With HSE06, we obtain for NaGaSTe (#9) (with the lattice vectors of AgGaSTe) a lowest optical-branch frequency at the BZ center (negative for an imaginary mode) of 31.06 cm^-1.
With r2SCAN+SOC, we obtain for Cu3AsS4 (P-43m) (+2% biaxial strain in the (111) plane) a volume of 18.6 Å³/atom. As measured, unstrained Cu3AsS4 (Pmn21) has a volume of 18.37 Å³/atom (diffraction).
With HSE06, we obtain for InAl$_{3}$P$_{3}$Sb (#156) (with the lattice vectors of GaAl$_{3}$P$_{3}$Sb) (remark: without LO-TO splitting) a highest phonon wavenumber at q = 0 (without LO–TO splitting) of 486 cm^-1.
Calculations on GaAlSb2 (Pmc21) with BLYP yield an average electron effective mass of 0.04 m_0.